Calculations on clinocervantite (antimony tetroxide) (ε_[001] = -0.8%, uniaxial) with PBEsol yield an effective mass of electrons of 0.77 m₀.

Calculations on AsBInP in P-4m2 with PET-MAD-S 1.6 (machine-learned potential) yield an elastic tensor component C44 of 56.75 GPa, an isotropic Poisson ratio (VRH) of 0.280, a HV (empirical estimate) of 7.210 GPa, a polycrystalline P-wave velocity of 5.547 km s⁻¹, a shear sound speed (polycrystalline) of 3.067 km s⁻¹ and a θD from elastic constants of 381.7 K.

Calculations on AlAs2Nb in P3m1 (12 GPa) with PBEsol (remark: doubtful: the k-mesh, or the interpolation on it, may be too coarse) yield a D(E) averaged from about 0.2 eV below to about 0.2 eV above EF of 0.807 states/eV per atom and an average Fermi velocity of 3.743 10⁵ m/s.

Calculations on IGZO (InGaZnO4) in R3m (+2.4% (0001) biaxial strain, out-of-plane dimension fixed) with PBEsol (remark: without LO-TO splitting) yield a maximum zone-center phonon frequency (no LO-TO splitting) of 591 cm⁻¹.

With PBEsol, we obtain for zincite (zinc oxide) ([0001]–[11-20] shear strain: +1.8%) a strain energy Es of 0.418 meV atom⁻¹ and a τ of 0.642 GPa.

With PBE0@PBE, we obtain for HfO6SnZn2 in R3 (ε_biax = -0.8% in the (11-20) plane) a theoretical energy gap of 5.37 eV.

With LDA, we obtain for Zn4GeSiO8 in I-4 (+2.4% shear strain between [001] and [100]) an effective mass of electrons of 0.30 m₀.

Calculations on AgGaRe2 in P4/mmm with r²SCAN+rVV10 yield a D(E) averaged from about 0.2 eV below to about 0.2 eV above EF of 0.847 states/eV per atom and an average Fermi velocity of 4.560 10⁵ m/s.

Calculations on AgCs6CuO2 in P-6m2 (-1.5% (0001) biaxial strain, out-of-plane dimension fixed) with PBEsol (remark: doubtful) yield a hole eff. mass (directional harmonic avg.) of 1.089 m₀.

With PBEsol, we obtain for Al2Si2Sr in P-3m1 a D(E) averaged from about 0.2 eV below to about 0.2 eV above EF of 0.147 states/eV per atom.

Calculations on CdSiAsCl in P3m1 (at 2 GPa) with vdW-DF-C09 yield a volume per atom of 24.1 Å³/atom.

Calculations on Cl4PdTl2 in P4/mmm with r²SCAN yield a theoretical energy gap of 1.15 eV.

Calculations on AlAs2Ga2Sb in Cm with PBEsol yield a hole eff. mass (directional harmonic avg.) of 0.101 m₀.

With PBEsol, we obtain for La2O6TiV in Fm-3m a D(E) averaged from about 0.2 eV below to about 0.2 eV above EF of 0.423 states/eV per atom and a spin polarization near the Fermi level of 25.46 %.

Calculations on tungsten trisulfide (WS3) in P6/mmm (8 GPa) with HSE06 yield a theoretical energy gap of 0.00 eV.

Calculations on HfW7N8 in Cmmm (on the lattice of HfNb7N8) with r²SCAN+rVV10 yield a D(E) averaged from about 0.4 eV below to about 0.4 eV above EF of 0.482 states/eV per atom.

Calculations on Sc8InGaAl2N12 in P-1 (-3% biaxial strain in the (001) plane) with r²SCAN yield a strain energy Es of 34.02 meV atom⁻¹ and an average in-plane stress (tensile positive) of -17.65 GPa.

With SevenNet-l3i5 (machine-learned potential), we obtain for LaNO2Zr in Pmma a lowest optical phonon frequency at Γ (imaginary shown as negative) of -226.6 cm⁻¹.

Calculations on NiPtV in Pmmm with PBE (remark: doubtful: it includes the strain energy of another functional's geometry) yield a formation energy from the elements of -0.41 eV/atom.

With PBEsol, we obtain for Fe4Co in Fmmm a spin polarization near the Fermi level of 7.72 % and a maximum local spin moment of 2.385 μB.

Calculations on Ge2PbSi2 in R3m (1 GPa) with rev-vdW-DF2 yield a volume per atom of 25.6 Å³/atom.

With PET-MAD-S 1.6 (machine-learned potential), we obtain for Ti3Mo5 in C2/m a formation energy from the elements of -0.12 eV/atom.

Calculations on Ag3As2Ca3P in P-6 with PBEsol (remark: without LO-TO splitting) yield a maximum zone-center phonon frequency (no LO-TO splitting) of 255 cm⁻¹.

In experiments on Au4Cr (I4/m), the ordered moment is 3.2 μB (Au4X structure, for Cr, literature magnetic measurement). Calculations on Au4Cr in I4/m with PBEsol yield a D(E) averaged from about 0.2 eV below to about 0.2 eV above EF of 0.502 states/eV per atom, a spin polarization near the Fermi level of 28.49 % and a maximum local spin moment of 3.537 μB.